- hexagonal cadmium sulphide, -0.75% uniaxial strain parallel to [1-100]: DFT (PBEsol) volume 24.6 Å³ per atom; vs measured: unstrained CdS (P63mc): volume = 25.12 Å³/atom (diffraction)
- Al1 Zn1 (Cm): HSE12s+SOC density of states within about 0.2 eV of the Fermi level 0.276 states/eV per atom
- BaCa3Se4 (Pm-3m): DFT (PBEsol) longitudinal speed of sound in a polycrystal 4.558 km/s, transverse speed of sound in a polycrystal 2.651 km/s, elastic Debye temperature 287.3 K
- Sn2Pt2S7Te (Cm), +1.8% shear strain between [001] and [010]: DFT (r2SCAN) lowest optical phonon at the zone centre (negative if imaginary) 71.22 cm⁻¹
- Li2 Na1 Sb1 (R3m): SG4 volume 24.3 Å³ per atom
- Sr5SSe4 (I4/mmm), at 3 GPa: DD-r2SCANH theoretical smallest direct gap 3.778 eV
- calcium diazenide (I4/mmm), cell parameters taken from SrN2: vdW-DF-C09 resistivity times mean free path, ρλ (in the basal plane) 15.64 10⁻¹⁶ Ω m², resistivity times mean free path, ρλ (along c) 7.352 10⁻¹⁶ Ω m²
- ScClBr2 (C2/m): DFT (LDA) volume 26.9 Å³ per atom
- Ga1 Mn2 Si1 (P4/mmm), cell parameters taken from Mn2AlSi: optPBE-vdW lowest optical phonon at the zone centre (negative if imaginary) 173.2 cm⁻¹
- C2 V1 W1 (Pmm2): MACE-MPA-0 (machine-learned potential) bulk modulus 398 GPa
- Hf1 Ni4 Zr1 (F-43m): PBEsol+DMFT largest lasting moment of a d shell in the paramagnet 0.050 μB, largest instantaneous moment of a d shell 1.050 μB, mass enhancement of the quasiparticles 1.195
- Fe2 Ga1 V1 (Fm-3m): HISS (remark: doubtful) theoretical band gap 1.61 eV
- Cd3 Pb1 Se2 Te2 (Cm): DFT (LDA) volume 30.5 Å³ per atom
- Al2 Cu1 Ta1 (P4/mmm): DFT (r2SCAN) resistivity times mean free path, ρλ (in the basal plane) 16.83 10⁻¹⁶ Ω m², resistivity times mean free path, ρλ (along c) 13.95 10⁻¹⁶ Ω m²
- Au1 K1 S2 (P4/mbm): DFT (PBEsol) electron effective mass 0.66 electron masses
- Ti4ZnAlN2 (P-6m2): DFT (r2SCAN) density of states within about 0.2 eV of the Fermi level 0.406 states/eV per atom